DFT results

Task: estimate the PBE+U result for SrTlMn$_2$F$_7$ [Imma].
Answer: enthalpy of formation -3.13 eV atom⁻¹

Task: estimate the PBEsol result for MnP-type FeAs [Pnma] (+1.6% biaxial strain in the (001) plane).
Answer: magnetization M 0.00 μ_B/atom

Task: estimate the PBE result for Hf$_2$TiMoN$_4$ [R3m] (+0.75% biaxial strain in the (11-20) plane).
Answer: cell volume per atom 10.9 A^3/atom

Task: estimate the LDA result for Ba$_2$BiTaO$_6$ [R-3].
Answer: computed electronic band gap 2.43 eV
As measured, Ba2BiTaO6 (R-3) has a band gap of 3.2 eV (film, 40 nm, optical absorption).

Task: estimate the PBEsol result for ordered Ga$_{1.5}$Al$_{0.5}$O$_3$ [R3] (+2.4% uniaxial strain along [1-100]).
Answer: mean transverse normal strain -0.692 %

Task: estimate the PBEsol result for Sc$_2$InGaO$_6$ [Cm].
Answer: hole effective mass (harmonic mean over directions) 2.197 m_e

Q: What does MACE-MPA-0 (machine-learned potential) give for HfTi$_3$Nb$_2$N$_6$ [P3m1]?
A: The enthalpy of formation is -1.51 eV atom⁻¹.

Q: What does PBE give for InGaO$_3$ [P6$_3$/mmc]?
A: The lowest zone-center optical phonon frequency (negative if imaginary) is 80.56 cm^-1, the average high-frequency dielectric constant is 4.657 and the static refractive index n(0) averaged over directions is 2.158.

Task: estimate the GFN1-xTB (tight binding) result for SiGe [Pmma] (+1.8% shear strain between [010] and [100]).
Answer: lowest zone-center optical phonon frequency (negative if imaginary) 82.18 cm^-1

Q: What does LDA give for GaAl2P2Sb [P3m1] (remark: without LO-TO splitting)?
A: The highest Γ-point phonon frequency is 439 cm^-1.

Task: estimate the LDA result for Sc$_2$CuS$_3$Se [P-6m2].
Answer: electronic DOS in a window of about ±0.2 eV centered on the Fermi energy 0.429 states/eV per atom and largest local magnetic moment (spin contribution) 0.000 μ_B

Q: What does PBEsol give for RuCoNiSi$_6$ [Imm2] (at 4 GPa)?
A: The cell volume per atom is 13.2 A^3/atom.

Q: What does PBEsol+U give for CuAlAsCl [R3m] (-2.4% biaxial strain in the (0001) plane)?
A: The cell volume per atom is 20.6 A^3/atom.

Q: What does WC give for Hf2MoTiO8 [Pmm2]?
A: The magnetization M is 0.16 μ_B/atom.

Task: estimate the PBEsol result for rhombohedral BiFeO3 [R3c] (+1.5% biaxial strain in the (0001) plane, other dimensions held).
Answer: largest local magnetic moment (spin contribution) 3.647 μ_B and average in-plane normal stress (+ tensile, − compressive) 5.015 GPa
Experimentally, BiFeO3 (R3c) has an ordered moment of 3.9 μB (for Fe, give or take 0.2, including the spin that spreads onto neighbouring oxygen, at 5 K, by inelastic neutron scattering, on a single crystal).

Q: What does PBE give for Na$_2$ZnGe [Cmcm] (+1.2% shear strain between [010] and [100]) (remark: doubtful)?
A: The electronic DOS in a window of about ±0.2 eV centered on the Fermi energy is 0.083 states/eV per atom.

Q: What does PBE+D3(BJ) give for Sn4SSe7 [P3m1] (on the lattice of Mo4SSe7)?
A: The mean nearest-neighbor separation is 2.737 Å and the avg. NN distance at the Sn site (6 neighbors) is 2.829 Å.

Q: What does BLYP give for Sn$_4$C$_9$Si$_3$ [P3m1] (+2.4% biaxial strain in the (0001) plane)?
A: The electronic DOS in a window of about ±0.4 eV centered on the Fermi energy is 0.156 states/eV per atom.

Task: estimate the r2SCAN result for half-Heusler TiCoSb [F-43m] (remark: without LO-TO splitting).
Answer: highest Γ-point phonon frequency 261 cm^-1
When it is measured, the highest zone-centre phonon is 264 cm⁻¹ (half-Heusler, 300 K, Raman spectroscopy).

Task: estimate the WC result for In$_2$AlAsSb$_2$ [I-4m2] (remark: doubtful: the gap is so narrow that the bands may be crossed or inverted).
Answer: computed direct band gap 0.057 eV

Q: What does PBE give for Ba$_2$CaTeO$_6$ [I4/m]?
A: The D$_{calc}$ is 5.843 g/cc and the lattice parameter a is 5.996 Å.
In experiments on Ba2CaTeO6 (perovskite-type, Fm-3m), the density is 6.04 g/cm³ (X-ray density).

Task: estimate the r2SCAN result for Bi$_2$RuFeO$_6$ [R3] (+1.6% uniaxial strain along [0001], other dimensions held).
Answer: electronic DOS in a window of about ±0.2 eV centered on the Fermi energy 0.362 states/eV per atom, degree of spin polarisation around E$_F$ -99.99 %, largest local magnetic moment (spin contribution) 3.933 μ_B, strain energy 0.914 meV per atom and axial stress under uniaxial loading (tensile positive) 1.921 GPa

Task: estimate the optB86b-vdW result for WSSe [P-6m2] (remark: doubtful: it includes the strain energy of another functional's geometry).
Answer: enthalpy of formation -0.76 eV atom⁻¹

Q: What does rev-vdW-DF2 give for PbGe$_4$SiN$_8$ [C2/m]?
A: The computed electronic band gap is 0.52 eV.

Task: estimate the PBE result for a two-dimensional crystal of W$_2$Se$_3$O (remark: without LO-TO splitting).
Answer: highest Γ-point phonon frequency 533 cm^-1

Q: What does PET-OMat-S (machine-learned potential) give for Co$_3$GeSnS$_2$ [R-3m]?
A: The compression modulus is 102 GPa.

Q: What does PET-OMAD-S (machine-learned potential) give for rock-salt NbC [Fm-3m]?
A: The VRH shear modulus G is 133.9 GPa, the E$_{Hill}$ is 343.7 GPa, the elastic stiffness constant C$_{11}$ is 535.1 GPa, the elastic stiffness constant C$_{12}$ is 129.5 GPa and the elastic stiffness constant C$_{44}$ is 100.8 GPa.
Experiment gives it a shear modulus of 188 GPa (B1, 300 K), a Young's modulus of 580 GPa, a C11 of 620 GPa (rock salt, single crystal), a C12 of 200 GPa (rock salt, single crystal) and a C44 of 150 GPa (rock salt, single crystal).

Q: What does PBE+D3(BJ) give for ordered In$_{0.25}$Ga$_{0.75}$S [P3m1] (-3% uniaxial strain along [1-100])?
A: The strain energy is 6.020 meV per atom and the axial stress under uniaxial loading (tensile positive) is -2.746 GPa.

Task: estimate the PET-MAD-S 1.6 (machine-learned potential) result for Ti$_3$Mo$_5$N$_8$ [Pmm2].
Answer: enthalpy of formation -1.04 eV atom⁻¹

Task: estimate the rev-vdW-DF2 result for CoAuSb4 [C2/m].
Answer: enthalpy of formation 0.12 eV atom⁻¹

Task: estimate the PBE result for delta3-MoN (+0.5% uniaxial strain along [0001]).
Answer: mean transverse normal strain -0.147 %

Q: What does PBE give for Ni$_3$In$_2$S$_2$ [R-3m] (+1.5% uniaxial strain along [0001])?
A: The mean transverse normal strain is -0.365 %.